Ta$_3$Ti$_2$W$_3$ [Immm], +1.6% uniaxial strain along [001] / HSE06 hybrid DFT / volume per atom 17 Å³ per atom
Ti6PtIn [Pm-3] / PBEsol+DMFT / largest screened d-shell local moment in the paramagnetic phase 0.224 Bohr magnetons / maximum equal-time d-shell moment 1.660 Bohr magnetons / ratio of the quasiparticle effective mass to the band mass 1.235
CaHF [P-43m] / HSE06 hybrid DFT / density 2.451 g/cm3 / ⟨d$_{NN}$⟩ 2.362 Å / lattice parameter along the a axis 5.461 Å
TaNbMo2 [Pmmm] / SOGGA / volume per atom 16 Å³ per atom
Ag$_2$NiCuAl$_6$ [Amm2] / PET-OMat-S (machine-learned potential) / frequency of the lowest Γ-point optical mode (negative values denote imaginary frequencies) -85.57 cm^-1
RbCrVCl$_6$ [P-31c], +1.5% biaxial strain in the (0001) plane / r2SCAN meta-GGA / theoretical E$_{gap}$ 0.6 eV
LaRu$_2$Zn$_2$C [P4/mmm] / HSE06 hybrid DFT / mean density of states in a window of roughly ±0.2 eV centred on E$_F$ 0.363 states/eV per atom / G$_{Hill}$ 94.79 GPa / E$_{Hill}$ 236.3 GPa / c$_{11}$ 350.5 GPa / c$_{12}$ 104.8 GPa / c$_{13}$ 74.47 GPa
HfTaF$_6$ [Fm-3m] / WC (remark: doubtful: a missing or small moment may come from starting with too little spin, or none) / frequency of the lowest Γ-point optical mode (negative values denote imaginary frequencies) 92.91 cm^-1
CdIn$_4$P$_4$S [R3m], +1% biaxial strain in the (0001) plane / PET-OMat-S (machine-learned potential) / energy difference ΔE with respect to the unstrained lattice 1.867 meV/atom / ⟨σ$_∥$⟩ (tension positive) 1.147 GPa
LiCrTe$_2$ [P-3m1] / TPSS / formation energy per atom -0.6 eV atom⁻¹
ordered Cd$_{0.125}$Hg$_{0.875}$Te [R3m] / r2SCAN meta-GGA / lattice parameter along the a axis 4.651 Å / lattice parameter c 91.06 Å / density 7.411 g/cm3 / ⟨d$_{NN}$⟩ 2.846 Å
EuAu$_3$Ga [I4mm] / r2SCAN meta-GGA / formation energy per atom -0.6 eV atom⁻¹
Sr2ZrTiO6 [C2/m] / DSH / theoretical E$_{gap}$ 5.4 eV
C$_4$H$_7$I$_2$NTe$_2$ [Cc], +2.4% uniaxial strain along [001] / DFT (PBEsol) / volume per atom 17 Å³ per atom
Tl5Br4I [C2/m], +3% biaxial strain in the (001) plane / DFT (PBEsol) / theoretical E$_{gap}$ 1.7 eV
PtO [F-43m] / r2SCAN meta-GGA / mean density of states in a window of roughly ±0.2 eV centred on E$_F$ 1.480 states/eV per atom / mean magnitude of the group velocity on the Fermi surface 3.033 10⁵ m/s / relative energy E$_{rel}$ (reference: P42/m structure) 951.4 meV/atom
BaLaO6I [P312] / PBEsol+SOC / theoretical E$_g$^dir 2.133 eV
Ti$_4$AlN$_3$ [P6$_3$/mmc] / r2SCAN meta-GGA / lattice parameter along the a axis 2.981 Å / lattice parameter c 23.39 Å / density 4.805 g/cm3 / ⟨d$_{NN}$⟩ 2.179 Å / distance from nitrogen to the closest atom in its first coordination shell 2.069 Å / maximum distance from N to its first-shell neighbors 2.132 Å; vs expt.: a = 2.988 Å (powder, X-ray diffraction), density 4.7 g/cm³ (413 MAX phase)
NbS$_2$ [R3m] / HSE06+D3(BJ) / theoretical E$_{gap}$ 0.0 eV; vs expt.: NbS2 (2H, P63/mmc): band gap 0 eV (a metal, no gap)
TiAl$_4$ [I4/m] / HSE06 hybrid DFT / formation energy per atom -0.2 eV atom⁻¹
Hg$_5$ZnSTe$_5$ [P3m1] / PET-OMat-S+D3(BJ) (machine-learned potential) (remark: without LO-TO splitting) / highest Γ-point phonon frequency 244 cm^-1
Ca$_2$CoNi$_3$P$_4$ [P-4m2] / PET-OMat-S (machine-learned potential) / frequency of the lowest Γ-point optical mode (negative values denote imaginary frequencies) 111.8 cm^-1
Cu2Fe5Pd [Imm2] / r2SCAN meta-GGA / mean density of states in a window of roughly ±0.2 eV centred on E$_F$ 0.691 states/eV per atom / spin polarisation of the electronic states near the Fermi level -60.75 % / max. atomic spin moment m$_s$ 2.930 Bohr magnetons
Sc5Al3C [P63/mcm] / r2SCAN meta-GGA / formation energy per atom -0.5 eV atom⁻¹
Sn$_2$BiTeSe$_3$ [C2] / r2SCAN meta-GGA / mean density of states in a window of roughly ±0.4 eV centred on E$_F$ 0.269 states/eV per atom
AsS [P6$_3$mc] / mBEEF / mean magnitude of the group velocity on the Fermi surface 3.601 10⁵ m/s
Ta$_3$Cr$_3$C$_2$N$_4$ [P3m1] / PBEsol+SOC / magnetic moment per atom 0.5 Bohr magnetons per atom
Pb3CdBi [P21/m], on the lattice of In3CdBi / SevenNet-l3i5 (machine-learned potential) (remark: doubtful: it relaxed to a cell whose proportions differ from the given one's by over 8%) / G$_{Hill}$ 4.32 GPa / E$_{Hill}$ 12.61 GPa / VRH Poisson's ratio 0.460 / polycrystalline longitudinal sound velocity 2.293 km/s / aggregate shear-wave velocity V$_S$ 0.628 km/s / Debye temperature from elastic wave velocities 69.75 K
MgSiO$_3$ perovskite / r2SCAN meta-GGA / G$_{Hill}$ 178.3 GPa / E$_{Hill}$ 434.9 GPa / VRH Poisson's ratio 0.220 / polycrystalline longitudinal sound velocity 10.99 km/s / aggregate shear-wave velocity V$_S$ 6.586 km/s; vs expt.: shear modulus 177 GPa (Brillouin scattering), Poisson's ratio 0.224 (300 K, isotropic average from Brillouin data of Yeganeh-Haeri), longitudinal speed of sound 11.03 km/s (isotropic average of Brillouin elastic constants), transverse speed of sound 6.58 km/s (perovskite, 298 K); MgSiO3 (phase not stated): Young's modulus 90 GPa (ceramic)
W$_5$Ge$_3$ [I4/mcm], -2% biaxial strain in the (001) plane / r2SCAN meta-GGA / theoretical E$_{gap}$ 0.0 eV
Li$_2$BeSnSe$_4$ [I-4], at 1.5 GPa / SG4 (remark: doubtful) / average electron effective mass 0.29 m0
FeZnPb2O6 [R3], -1.5% uniaxial strain along [0001] / HSE06 hybrid DFT / magnetic moment per atom 0.4 Bohr magnetons per atom